Crystal & Symmetry & Case & Method & Theoretical lowest direct bandgap [eV] & lab value \\
\hline
gamma-GaSe & - & two-dimensional crystal, layer count 3 & HSE06@PBE & 1.978 & GaSe (R3m): band gap = 2.3 eV (film, doped, 3 layers, 77 K, Scanning tunnelling spectroscopy) \\
tetragonal AlIn₂As₃ & I4̄m2, No. 119 & - & HSE06@PBE & 0.983 & - \\
orthorhombic SnHfS₄ & Imma, No. 74 & - & HSE06@PBE & 1.187 & - \\
(110)-oriented cubic RuTiTe surface & F4̄3m, No. 216 & 10.7-Å-thick slab & HSE06 & 0.880 & - \\
(112̄0)-oriented hexagonal Al₂CO surface & P6̄m2, No. 187 & 8.6-Å-thick slab & HSEsol & 3.498 & - \\
(010)-oriented orthorhombic ordered Sn₀.₅Si₀.₅O₂ surface & P2₁2₁2, No. 18 & 4.9-Å-thick slab & PBE0@PBE & 5.566 & - \\
(112̄0)-oriented rhombohedral ordered Mg₀.₅Zn₀.₅Te surface & R3m, No. 160 & 8.8-Å-thick slab & HSE06@PBE & 2.905 & - \\
CdZnS2 & R3m & (11-20) surface, 5.9 Å film & HSE06 & 3.269 & - \\